[HSE06@PBE] monoclinic ZrO₂ (space group P2₁/c): calculated band gap = 5.6 eV; vs experimental value: band gap = 5.5 eV